cubic GaAs, V(As)^0, calculated in a cell of 32 atoms by PBE+D3 (remark: doubtful) → net magnetic moment of the simulation cell (spin only) 0.000 Bohr magnetons, maximum atom-resolved spin moment 0.000 Bohr magnetons
Ba2ZrTiO6 (Pmm2), neutral Ti vacancy, 40-atom cell by HSE → calculated maximum bandgap in the neighbourhood of the Fermi energy 2.389 eV, calculated highest occupied to lowest unoccupied eigenvalue gap 0.183 eV, net magnetic moment of the simulation cell (spin only) 4 Bohr magnetons, maximum atom-resolved spin moment 0.758 Bohr magnetons [measured: undoped Ba2ZrTiO6 (alloy, Pm-3m): band gap = 3.3 eV (diffuse reflectance)]
TiGeO4 (010) (Cmmm), slab thickness = 12.9 Å by rigid-ion Morse (force field) → surface energy σ 1.71 J m-2
HfTiO4 (P2/c), Bi(Ti), 25% Bi doping by DFT-LDA → net magnetic moment of the simulation cell (spin only) 0.943 Bohr magnetons, maximum atom-resolved spin moment 0.181 Bohr magnetons
CoRu, (001)-oriented slab, approximately 12 Å thick by GGA-PBEsol → calculated bandgap 0.00 eV
In2Ga4P3As3 (Cm) by GGA-PBEsol → enthalpy of formation -0.28 eV per atom
Sc2AlIn3N6 (C2/m) by DFT-LDA → V/N 11.1 A^3/atom
SnGe (F-43m), In(Sn), substitution level 1/16 by DFT-LDA (remark: doubtful: it includes the strain energy of another functional's geometry) → energy of substitution 0.22 eV
IrCuAl4 (I422), neutral Cu vacancy, 24-atom cell, from the pure elements by r²SCAN → formation enthalpy 1.07 eV
WMoS2Se2 (Pm), 2D sheet, layer count 1 by HSE06@PBE → calculated bandgap 2.10 eV [measured: WMoS2Se2 (alloy, P63/mmc): optical gap = 1.74 eV (nanostructure, UV-Vis absorbance)]
SnGeO4 (I-4m2), Bi(Sn), substitution level 1/5 by HSE → calculated highest occupied to lowest unoccupied eigenvalue gap 0.273 eV, maximum atom-resolved spin moment 0.223 Bohr magnetons
CdInGaSe4 (I-4) by GGA-PBE → V/N 28.4 A^3/atom
Au (001) (Fm-3m), slab thickness = 8.3 Å by GGA-PBE → electronic DOS in a window of about ±0.2 eV centered on the Fermi energy 0.286 states/eV per atom
m-ZrO2 (100), slab thickness = 5.1 Å by r²SCAN → E_vac − E_CBM 3.75 eV [measured: ZrO2 (phase not stated): electron affinity = 2.4 eV]
Mg2CdPI2Cl (P4/mmm), Cd(P)^0, calculated in a cell of 28 atoms by GGA-PBE (remark: doubtful) → electronic DOS in a window of about ±0.4 eV centered on the Fermi energy 0.243 states/eV per atom
Bi2SeS2 (Pnma) by GGA-PBEsol (remark: doubtful) → direction-averaged optical dielectric constant 16.79, direction-averaged n(0) 4.098
SiS2 (P42/nmc), 2D sheet, 3-layer stack by r2SCAN+D3(BJ) → energy of cleavage 0.31 J m-2
In3AlP4 (010) (Cm), slab thickness = 8.3 Å by HSE06@PBE → ionization energy 5.79 eV
NiClI (R3m), sheet, 3 layers by optB88-vdW (remark: doubtful) → workfunction 4.78 eV
YSc2InN4 (I-4m2), (100) surface, 4.6 Å film by revTPSS → E_vac − E_CBM 2.41 eV
Sn2PbCdSeTe3 (Pmmm) by MACE-MPA-0 (machine-learned potential) → mixing energy relative to Pb3CdSeTe3 and Sn3CdSeTe3 in the Pmmm structure -2.154 meV per atom
CdMg3SeTeS2 (Pmm2) by GGA-PBEsol → G_VRH 15.15 GPa, Young's modulus (Voigt–Reuss–Hill average) 41.27 GPa, maximum zone-centre phonon frequency ω_max of the modelled cell 322.9 cm^-1, mixing energy relative to CdMg3SeTe3 and CdMg3SeS3 in the Pmm2 structure 34.06 meV per atom, polycrystalline Poisson's ratio ν (Hill average) 0.362, longitudinal sound velocity v_l (polycrystalline) 4.417 km s⁻¹
Ga4Al2N3P3 (P3m1), P(Ga)^0 (site 2 of 4), calculated in a cell of 36 atoms by GGA-PBE → average outward displacement of the defect's nearest neighbors 0.146 Å, maximum host-atom displacement 0.710 Å
Hf2Ga (I4/mcm), neutral Ga interstitial, 24-atom cell by vdW-DF-C09 → electronic DOS in a window of about ±0.4 eV centered on the Fermi energy 0.782 states/eV per atom